Simulation summary

Q: What does PBE+U give for MnZnTe2 [Cm]?
A: The volume is 31 Å³/atom.

Task: estimate the SevenNet-l3i5 (machine-learned potential) result for ordered Nb0.5Ta0.5Co3 [P4/mmm].
Answer: volume 12 Å³/atom

Task: estimate the SevenNet-0 (machine-learned potential) result for Al5NiCo4 [P4/m] (-2.4% biaxial strain in the (001) plane).
Answer: volume 12 Å³/atom

Task: estimate the BLYP result for Hf2Ba2Se3Te3 [P-6m2].
Answer: volume 35 Å³/atom

Q: What does GGA-PBE give for rutile GeO2 [P42/mnm]?
A: The volume is 10 Å³/atom.
In the lab, it shows a volume of 9.26 Å³/atom (diffraction).

Q: What does PET-OMAD-S (machine-learned potential) give for Ag2NbBaSb4 [P4mm]?
A: The volume is 25 Å³/atom.

Task: estimate the GGA-PBE result for WBaO4 [I4_1/a] (at 6 GPa).
Answer: volume 16 Å³/atom

Task: estimate the GGA-PBE result for Sr2NCl [R-3m].
Answer: volume 24 Å³/atom
When Sr2NCl (R-3m) is measured, the volume is 22.81 Å³/atom (diffraction).

Task: estimate the GGA-PBE result for WTiO5 [I4mm] (at 3 GPa).
Answer: volume 17 Å³/atom

Q: What does LDA give for InSnBr3 [Pnma]?
A: The volume is 30 Å³/atom.

Q: What does GGA-PBEsol give for Heusler MnRh2Sn [Fm-3m]?
A: The volume is 15 Å³/atom.
In experiments on it, the volume is 15.27 Å³/atom (diffraction).

Q: What does LDA give for NiFe2Mn [P4/mmm] (+1% uniaxial strain along [001]) (remark: doubtful)?
A: The volume is 10 Å³/atom.

Task: estimate the GGA-PBE result for Cu3AgPt [R3m] (+2.4% biaxial strain in the (11-20) plane).
Answer: volume 15 Å³/atom

Q: What does vdW-DF-cx give for wurtzite GaN [P63mc] (+1% uniaxial strain along [11-20])?
A: The volume is 12 Å³/atom.
When unstrained GaN (P63mc) is measured, the volume is 11.52 Å³/atom (diffraction).

Q: What does GGA-PBEsol give for GeSb2Te4 [I-4m2]?
A: The volume is 31 Å³/atom.

Q: What does WC give for Co3S4 [Fd-3m] (+2% biaxial strain in the (001) plane)?
A: The volume is 14 Å³/atom.
When unstrained Co3S4 (Fd-3m) is measured, the volume is 14.84 Å³/atom (diffraction).

Q: What does GGA-PBE give for WC-type NbN [P-6m2]?
A: The volume is 11 Å³/atom.
Experimentally, it has a volume of 10.44 Å³/atom (diffraction).

Q: What does PET-OMat-S (machine-learned potential) give for Mn2SbCd [P-6m2]?
A: The volume is 21 Å³/atom.

Task: estimate the GGA-PBE result for NbTi3HfN5 [R3m].
Answer: volume 10 Å³/atom

Task: estimate the LDA result for Zn5SSe3Te [Imm2].
Answer: volume 23 Å³/atom

Task: estimate the PET-OMAD-S (machine-learned potential) result for InGaAsBi [R3m].
Answer: volume 30 Å³/atom

Q: What does rev-vdW-DF2 give for ZnSe [P4/nmm]?
A: The volume is 22 Å³/atom.
Measurements on ZnSe (F-43m) find a volume of 22.76 Å³/atom (diffraction).

Q: What does PET-OMAD-S (machine-learned potential) give for GeS2-II (-0.5% biaxial strain in the (110) plane)?
A: The volume is 23 Å³/atom.
In the lab, unstrained GeS2 (I-42d) shows a volume of 22.88 Å³/atom (diffraction).

Q: What does MACE-MPA-0 (machine-learned potential) give for WSeO6 [P4/mmm]?
A: The volume is 14 Å³/atom.